First-principles data

A Sb atom occupying a Si lattice site (SbSi) in wurtzite-stannite Cu2ZnSiSe4 (1 in 4) was studied in PBEsol (remark: doubtful: the moment doesn't fit the electron count, so bands are partly filled on this k-mesh), where its calculated largest eigenvalue gap in the neighborhood of the Fermi level equals 0.433 eV and its calculated highest occupied to lowest unoccupied eigenvalue gap equals 0.000 eV. In the lab, undoped Cu2ZnSiSe4 (wurtz-stannite, Pmn21) shows a band gap of 2.2 eV (indirect, E parallel to c, extrapolated to 0 K).
Within LDA, an I atom occupying a Te lattice site (ITe) (6-fold site) in Te4O9 [R-3] (1 in 8) is found to have a calculated largest eigenvalue gap in the neighborhood of the Fermi level of 1.174 eV and a calculated highest occupied to lowest unoccupied eigenvalue gap of 0.000 eV.
An As atom occupying a P lattice site (AsP) (site 3 of 3) in Al4NP3 [R3m] (1 in 12) was studied in HSE06, where its calculated largest eigenvalue gap in the neighborhood of the Fermi level equals 1.080 eV and its calculated highest occupied to lowest unoccupied eigenvalue gap equals 1.080 eV.
Within HSE06, neutral antisite Cs on the K sublattice (CsK) (site 2 of 2) in CsK2YI6 [R3] (30-atom cell) is found to have a calculated largest eigenvalue gap in the neighborhood of the Fermi level of 4.657 eV and a calculated highest occupied to lowest unoccupied eigenvalue gap of 4.657 eV.
Within r2SCAN+rVV10, a vanadium atom occupying a Sb lattice site (3-fold site) in stibnite (Sb2S3) (1 in 16) is found to have a calculated largest eigenvalue gap in the neighborhood of the Fermi level of 0.558 eV and a calculated highest occupied to lowest unoccupied eigenvalue gap of 0.558 eV. Experimentally, undoped Sb2S3 (orthorhombic, Pnma) has a band gap of 1.7 eV (300 K).
A neutral Ga monovacancy (VGa) in In2GaP3 [P-4m2] (24-atom cell) was studied in vdW-DF-C09, where its calculated largest eigenvalue gap in the neighborhood of the Fermi level equals 0.672 eV and its calculated highest occupied to lowest unoccupied eigenvalue gap equals 0.000 eV.
A Te atom occupying a Sb lattice site (TeSb) in Sr2ZnSb2 [Ibam] (1 in 12) was studied in r2SCAN, where its calculated largest eigenvalue gap in the neighborhood of the Fermi level equals 0.241 eV and its calculated highest occupied to lowest unoccupied eigenvalue gap equals 0.000 eV.
Neutral antisite Mg on the Au sublattice (MgAu) in Mg2AuGaSe4 [I-42m] (32-atom cell) was studied in HSE06, where its calculated largest eigenvalue gap in the neighborhood of the Fermi level equals 1.794 eV and its calculated highest occupied to lowest unoccupied eigenvalue gap equals 0.000 eV.
Within HSE06+D3(BJ), neutral antisite Te on the Mg sublattice (TeMg) in MgGa2Te4 [R-3m] (28-atom cell) is found to have a calculated largest eigenvalue gap in the neighborhood of the Fermi level of 0.868 eV and a calculated highest occupied to lowest unoccupied eigenvalue gap of 0.000 eV.
In substituting for Pb in RbPb2Br5 [Fmmm] (1 in 8) was studied in HSE06, where its calculated largest eigenvalue gap in the neighborhood of the Fermi level equals 1.647 eV, its calculated highest occupied to lowest unoccupied eigenvalue gap equals 1.077 eV, its total spin moment per cell equals 1 Bohr magnetons and its highest spin magnetic moment among all atomic sites equals 0.406 Bohr magnetons. In experiments on undoped RbPb2Br5 (I4/mcm), the optical gap is 3.47 eV (polarized optical absorption edge).
post-perovskite MgGeO3 [Cmcm] was studied in LDA, where its calculated largest eigenvalue gap in the neighborhood of the Fermi level equals 2.890 eV and its calculated highest occupied to lowest unoccupied eigenvalue gap equals 2.890 eV. In experiments on MgGeO3 (Pbca), the optical gap is 5.68 eV (polycrystal, 295 K, diffuse reflectance).
Within LDA, a Re atom occupying an Ag lattice site (ReAg) in chalcopyrite AgGaSe2 (12.5% Re) is found to have a calculated largest eigenvalue gap in the neighborhood of the Fermi level of 0.223 eV and a calculated highest occupied to lowest unoccupied eigenvalue gap of 0.000 eV. In experiments on undoped AgGaSe2 (I-42d), the band gap is 1.77 eV (optical transmission edge).
Te substituting for Zn (site 2 of 3) in Zn3Mo2O9 [P21/m] (1 in 6) was studied in DD-RSH-CAM, where its calculated largest eigenvalue gap in the neighborhood of the Fermi level equals 3.397 eV and its calculated highest occupied to lowest unoccupied eigenvalue gap equals 3.397 eV.
Within r2SCAN, a Te atom occupying a S lattice site (TeS) (next to 1 Cd and 3 Hg) in MgCdHg6S8 [P-42m] (1 in 16) is found to have a calculated largest eigenvalue gap in the neighborhood of the Fermi level of 0.351 eV and a calculated highest occupied to lowest unoccupied eigenvalue gap of 0.351 eV.
CdGa2O4 [P-42m] was studied in HSE06, where its calculated largest eigenvalue gap in the neighborhood of the Fermi level equals 3.122 eV and its calculated highest occupied to lowest unoccupied eigenvalue gap equals 3.122 eV. In the lab, CdGa2O4 (Fd-3m) shows a band gap of 3.5 eV (powder, diffuse reflectance).
A neutral Te vacancy (site 3 of 3) in MgZn2Te3 [Cmc21] (24-atom cell) was studied in r2SCAN, where its calculated largest eigenvalue gap in the neighborhood of the Fermi level equals 1.396 eV and its calculated highest occupied to lowest unoccupied eigenvalue gap equals 1.396 eV.
A neutral Te monovacancy (VTe) (site 1 of 2) in CsCrTe2 [R3m] (28-atom cell) was studied in HSE06, where its calculated largest eigenvalue gap in the neighborhood of the Fermi level equals 0.555 eV, its calculated highest occupied to lowest unoccupied eigenvalue gap equals 0.000 eV, its total spin moment per cell equals 23 Bohr magnetons and its highest spin magnetic moment among all atomic sites equals 3.717 Bohr magnetons.
A Zn atom occupying a Ga lattice site (ZnGa) in beta-AgGaO2 (1 in 8) was studied in BEEF-vdW, where its calculated largest eigenvalue gap in the neighborhood of the Fermi level equals 0.461 eV and its calculated highest occupied to lowest unoccupied eigenvalue gap equals 0.000 eV. In the lab, undoped AgGaO2 (β, cristobalite structure, Pna21) shows a band gap of 2.18 eV.
A neutral S monovacancy (VS) in a sheet of Hf2SnS6 (36-atom cell) was studied in PBEsol, where its calculated largest eigenvalue gap in the neighborhood of the Fermi level equals 0.765 eV and its calculated highest occupied to lowest unoccupied eigenvalue gap equals 0.765 eV.
A Hg atom occupying an In lattice site (HgIn) (6-fold site) in In2Ga2S3Te [Pm] (1 in 8) was studied in HSE06, where its calculated largest eigenvalue gap in the neighborhood of the Fermi level equals 0.828 eV and its calculated highest occupied to lowest unoccupied eigenvalue gap equals 0.000 eV.
A Bi atom occupying a vanadium lattice site (Bi_V) in cubic HfV2O7 [Pa-3] (1 in 8) was studied in HSE06, where its calculated largest eigenvalue gap in the neighborhood of the Fermi level equals 3.535 eV and its calculated highest occupied to lowest unoccupied eigenvalue gap equals 3.535 eV.
A P atom occupying an O lattice site (PO) in a sheet of HPbOI (25% P) was studied in HSE06 (remark: doubtful: the run may have ended in a false, metastable or unconverged electronic or spin state), where its calculated largest eigenvalue gap in the neighborhood of the Fermi level equals 1.463 eV, its calculated highest occupied to lowest unoccupied eigenvalue gap equals 0.000 eV, its total spin moment per cell equals 0.000 Bohr magnetons and its highest spin magnetic moment among all atomic sites equals 0.000 Bohr magnetons.
A neutral Al monovacancy (VAl) (site 3 of 6) in GaAl6P6As [R3m] (42-atom cell) was studied in PBEsol (remark: doubtful: the moment doesn't fit the electron count, so bands are partly filled on this k-mesh), where its calculated largest eigenvalue gap in the neighborhood of the Fermi level equals 0.841 eV and its calculated highest occupied to lowest unoccupied eigenvalue gap equals 0.000 eV.
Within DD-r2SCANH, a Hg atom occupying a Zn lattice site (HgZn) in BaZn2Si2O7 [Cmcm] (25% Hg) is found to have a calculated largest eigenvalue gap in the neighborhood of the Fermi level of 6.251 eV and a calculated highest occupied to lowest unoccupied eigenvalue gap of 6.251 eV.
Within DD-r2SCANH, a Sb atom occupying a Te lattice site (SbTe) (site 5 of 6) in MgZn5Te6 [P3m1] (1 in 18) (remark: doubtful) is found to have a calculated largest eigenvalue gap in the neighborhood of the Fermi level of 1.916 eV, a total spin moment per cell of 0.000 Bohr magnetons and a highest spin magnetic moment among all atomic sites of 0.000 Bohr magnetons.
Within HSE06, a Zn atom occupying a Ga lattice site (ZnGa) in GaNbO4 [C2/m] (25% Zn) is found to have a calculated largest eigenvalue gap in the neighborhood of the Fermi level of 3.472 eV, a calculated highest occupied to lowest unoccupied eigenvalue gap of 1.574 eV, a total spin moment per cell of 1 Bohr magnetons and a highest spin magnetic moment among all atomic sites of 0.738 Bohr magnetons.
Within r2SCAN, a neutral Zn vacancy (site 1 of 2) in HgZnSe2 [P1] (32-atom cell) is found to have a calculated largest eigenvalue gap in the neighborhood of the Fermi level of 0.578 eV and a calculated highest occupied to lowest unoccupied eigenvalue gap of 0.000 eV.
Within GW (G0W0@r2SCAN), a Cl atom occupying a Se lattice site (ClSe) (next to 1 Cr, 3 Na and 2 Sc) in Na2ScCrSe4 [P2/m] (1 in 16) (remark: doubtful) is found to have a calculated largest eigenvalue gap in the neighborhood of the Fermi level of 0.953 eV and a calculated highest occupied to lowest unoccupied eigenvalue gap of 0.953 eV.
Within DD-r2SCANH, Cd substituting for Al in CaAlB3O7 [Cmme] (1 in 4) is found to have a calculated largest eigenvalue gap in the neighborhood of the Fermi level of 5.772 eV, a calculated highest occupied to lowest unoccupied eigenvalue gap of 2.698 eV, a total spin moment per cell of 1 Bohr magnetons and a highest spin magnetic moment among all atomic sites of 0.247 Bohr magnetons.
Na2MgZrSe4 [P2/m] was studied in RS-DDH, where its calculated largest eigenvalue gap in the neighborhood of the Fermi level equals 1.493 eV and its calculated highest occupied to lowest unoccupied eigenvalue gap equals 1.493 eV.
Within LDA, Hf2N2Se [Immm] is found to have a calculated largest eigenvalue gap in the neighborhood of the Fermi level of 1.767 eV and a calculated highest occupied to lowest unoccupied eigenvalue gap of 1.767 eV.
Within PBE0, BaSe2O5 [C2/c] is found to have a calculated largest eigenvalue gap in the neighborhood of the Fermi level of 5.112 eV and a calculated highest occupied to lowest unoccupied eigenvalue gap of 5.112 eV.